## t-ZrO<sub>2</sub>, biaxially strained by +3% in the (110) plane
B3LYP results
theoretical smallest valence-to-conduction band gap at the same k-point: 5.886 eV
measured: ZrO2 (tetragonal, P42/nmc): smallest direct gap 5.87 eV (film, nanostructure, 5 nm layers in Al2O3 nanolaminate, Al2O3 absorption subtracted, optical transmission and reflection)

## Zr<sub>3</sub>Si<sub>3</sub>N<sub>8</sub> in R3, No. 146
PBE results
theoretical smallest valence-to-conduction band gap at the same k-point: 2.443 eV

## LaLuAl2O6 in P-3m1, trigonal, in the unit cell of YLuAl2O6
PBE results
theoretical smallest valence-to-conduction band gap at the same k-point: 4.129 eV

## wurtzite GaP in P6<sub>3</sub>mc, No. 186
PBEsol results
theoretical smallest valence-to-conduction band gap at the same k-point: 1.297 eV
measured: GaP (P63mc): band gap 2.19 eV (nanostructure, film, 10 K, photoluminescence excitation)

## CaYAlO4 in I4mm
mBJ results
theoretical smallest valence-to-conduction band gap at the same k-point: 5.529 eV

## ordered Hf<sub>0.25</sub>Zr<sub>0.75</sub>O<sub>2</sub> in C222, No. 21
PBEsol results
theoretical smallest valence-to-conduction band gap at the same k-point: 3.957 eV

## baddeleyite-type HfO<sub>2</sub>
LDA results
theoretical smallest valence-to-conduction band gap at the same k-point: 3.850 eV
measured: smallest direct gap 5.61 eV (monoclinic, powder, 300 K, diffuse reflectance)

## half-Heusler BiNiLu in F-43m, No. 216
HSE06 results
remark: doubtful: the run may have ended in a false, metastable or unconverged electronic or spin state
theoretical smallest valence-to-conduction band gap at the same k-point: 0.982 eV

## CuCsCl<sub>3</sub> in C222<sub>1</sub>, No. 20, biaxially strained by +1% in the (001) plane
PBE+D3(BJ) results
theoretical smallest valence-to-conduction band gap at the same k-point: 0.484 eV
measured: CuCsCl3 (hexagonal, P6122): optical gap 2.2 eV (film, 298 K, direct, UV-Vis Tauc plot)

## As2Sb2SeTe5 in Pm
HSE06@PBE results
remark: doubtful: the k-points may have missed a band edge, or a crossing of bands
theoretical smallest valence-to-conduction band gap at the same k-point: 0.389 eV

## CaFCl in P4/nmm, No. 129
optB88-vdW results
theoretical smallest valence-to-conduction band gap at the same k-point: 5.797 eV

## Ga<sub>3</sub>InSe<sub>3</sub>S in P3m1, No. 156, uniaxial strain ∥ [1-100]: +4.5%, transverse dimensions constant
PBE0+D3(BJ)-ATM results
theoretical smallest valence-to-conduction band gap at the same k-point: 1.644 eV

## CsLaS2 in R-3m, +2% biaxial strain in the (0001) plane
PBE results
theoretical smallest valence-to-conduction band gap at the same k-point: 2.689 eV

## ordered Cd<sub>0.5</sub>Zn<sub>0.5</sub>O in P3m1, No. 156
HSE06 results
theoretical smallest valence-to-conduction band gap at the same k-point: 1.455 eV

## ordered Mg<sub>0.75</sub>Zn<sub>0.25</sub>O in Pmmm, No. 47
HSE06@PBE results
theoretical smallest valence-to-conduction band gap at the same k-point: 5.419 eV

## LaKSiS<sub>4</sub> in P2<sub>1</sub>/m, No. 11, under uniaxial strain of -1.5% in the [100] direction
PBEsol results
theoretical smallest valence-to-conduction band gap at the same k-point: 2.573 eV